First-principles data

1. TlCuZrSe3 [Cmcm, No. 63]: HSE computed band gap 1.05 eV
2. AgGa2O2(AsO4) [C2/c]: r²SCAN computed band gap 1.84 eV
3. KCd3Cl7·4H2O [P21/m, No. 11]: r2SCAN+rVV10 computed band gap 4.16 eV
4. NaFeF3 [Pnma, No. 62]: HSE computed band gap 3.67 eV
5. KAuPuSe3 [Cmcm]: HSE computed band gap 0.51 eV
6. CsTaH2Cl8 [P-1, No. 2]: HSE computed band gap 3.97 eV
7. Cs3AcAs2O6 [P-3m1, No. 164]: HSE computed band gap 4.55 eV
8. BaPd2P3 [P21/c, No. 14]: HSE computed band gap 0.28 eV
9. Rb2Er2ZrS6 [C2/m, No. 12]: r2SCAN+rVV10 (remark: 4f levels left out) computed band gap 2.19 eV
10. BaSr2As2 [P-3m1, No. 164]: HSE computed band gap 2.03 eV
11. SrSnBr4 [C2/m, No. 12]: HSE computed band gap 3.17 eV
12. Sc2S3 [R-3m, No. 166]: HSE computed band gap 2.61 eV; vs observed: Sc2S3 (Fddd): band gap = 2.8 eV
13. CsYGeCl6 [P312, No. 149]: HSE computed band gap 5.00 eV
14. Co2AlO4 [Imma, No. 74]: HSE computed band gap 3.24 eV
15. galena (PbS) [Fm-3m, No. 225]: GW (G₀W₀@r2SCAN) computed band gap 0.92 eV; vs observed: band gap = 0.4 eV (galena)
16. PuFeH5 [Immm, No. 71]: HSE computed band gap 1.63 eV
17. Pr3BiO6 [R-3, No. 148]: HSE (remark: 4f levels left out) computed band gap 3.78 eV
18. TaZnGa2 [P4/mmm]: r²SCAN computed band gap 0.00 eV
19. Na2HfSnTe4 [P2/m]: HSE computed band gap 0.26 eV
20. SrMoN3 [P1]: HSE computed band gap 1.42 eV
21. xenotime-type LuPO4: HSE computed band gap 8.03 eV; vs observed: optical gap = 8.6 eV (host exciton creation energy)
22. SrAg2VS4 [I222, No. 23]: HSE computed band gap 0.00 eV
23. LaAg5F8 [I-4m2]: HSE computed band gap 2.67 eV
24. Na2TlNbS4 [Fmm2, No. 42]: r2SCAN+rVV10 computed band gap 2.14 eV
25. ordered Sr1.5Ca3.5Pd2 [C2/m, No. 12]: r²SCAN computed band gap 0.00 eV
26. Sc(NH3)Br3 [P-1, No. 2]: HSE computed band gap 4.30 eV
27. CsTl2FeCl5 [I4/mcm, No. 140]: r2SCAN+U+rVV10 computed band gap 2.86 eV
28. pyrochlore Eu2Sn2O7: HSE computed band gap 3.05 eV
29. SrAcCu2F8 [I-4]: HSE computed band gap 0.00 eV
30. Cs2SiF6 [Fm-3m]: r²SCAN computed band gap 8.09 eV
31. Ni3InSn2 [P6/mmm, No. 191]: r²SCAN computed band gap 0.00 eV
32. Ba2Ag3GaGe4 [P-4m2, No. 115]: r²SCAN computed band gap 0.00 eV